Simulation summary

Crystal	Symmetry	System	Method	Remark	Maximum zone-center phonon frequency (no LO-TO splitting) [cm⁻¹]	measured
rock-salt TiN	Fm-3m	+2% uniaxial strain along [001]	DFT-LDA	without LO-TO splitting	560	-
Ag2CuIn	Pmm2, no. 25	-	PET-MAD-S 1.6 (machine-learned potential)	without LO-TO splitting	177	-
Ta2Ti2CN	Pm, no. 6	-	MACE-MPA-0 (machine-learned potential)	without LO-TO splitting	591	-
hexagonal diamond Si	-	[1-100] axis strained uniaxially by -1.2%	SCC-DFTB (tight binding)	without LO-TO splitting	510	unstrained Si (4-layer polytype, P63/mmc): highest zone-centre phonon = 516 cm⁻¹ (powder, Raman at room temperature)